Within r²SCAN, Nb2V2B3 [C2/m, no. 12] is found to have a density of 6.180 g/cm³, a mean distance to the nearest neighbour of 2.132 Å, a lattice constant a of 10.56 Å, a lattice constant b of 3.179 Å, a lattice constant c of 5.283 Å and a β of the conventional cell of 104.0 °.
Within r²SCAN, RuPt4NiSi4 [Amm2, no. 38] (-0.5% [100] uniaxial strain) is found to have a density of states within about 0.2 eV of the Fermi level of 0.450 states/eV per atom, an energy relative to the unstrained cell of 0.216 meV/atom and a uniaxial stress, positive in tension of -1.126 GPa.
Within GGA-PBEsol, CsCl-type InLa (lattice fixed to that of MgLa) is found to have an elastic constant C44 of 39.51 GPa, a Poisson's ratio (Hill average) of 0.325, a longitudinal speed of sound in a polycrystal of 3.363 km/s, a transverse speed of sound in a polycrystal of 1.713 km/s and an elastic Debye temperature of 184.2 K.
Within HSE06+D3, C30H12O4 [P-1, no. 2] (at a pressure of 4 GPa) is found to have a computed smallest direct gap of 1.897 eV and a hole mass (harmonic mean over directions) of 1.189 m_e. In experiments on C30H12O4 (P-1), the optical gap is 2.2 eV (film, UV-vis absorption onset).
Ir2PtPd [P4/mmm, no. 123] was studied in rVV10, where its lowest optical phonon at the zone centre (negative if imaginary) equals 84.92 cm⁻¹.
TeO3 [R-3c, no. 167] was studied in r²SCAN, where its hole mass (harmonic mean over directions) equals 3.266 m_e.
Ga4SiC4 [P63mc] (+1.5% biaxial strain in the (0001) plane, other dimensions held) was studied in HSE06, where its computed smallest direct gap equals 2.683 eV.
PbZn2SeTe2 [P3m1, no. 156] was studied in SevenNet-0 (machine-learned potential), where its shear modulus (Hill average) equals 8.75 GPa, its Young's modulus (Hill average) equals 24.26 GPa, its elastic constant C11 equals 52.16 GPa, its elastic constant C12 equals 26.23 GPa, its elastic constant C13 equals 25.28 GPa and its elastic constant C33 equals 63.36 GPa.
Within HSE06, chalcopyrite ZnSnAs2 (biaxially strained by +1.5% in the (001) plane) is found to have a computed band gap of 0.53 eV. In the lab, unstrained ZnSnAs2 (I-42d) shows a band gap of 0.73 eV.
WMoRuCo5 [C2] (-0.8% uniaxial strain along [010]) was studied in PET-OMat-S (machine-learned potential), where its volume equals 12.0 Å³ per atom.
HfWSe4 [P2/m, no. 10] (biaxially strained by +1.5% in the (001) plane) was studied in r²SCAN, where its density of states within about 0.2 eV of the Fermi level equals 0.564 states/eV per atom.
NbWCN [Pm] (-0.5% biaxial strain in the (001) plane) was studied in LAK, where its density of states within about 0.2 eV of the Fermi level equals 0.281 states/eV per atom.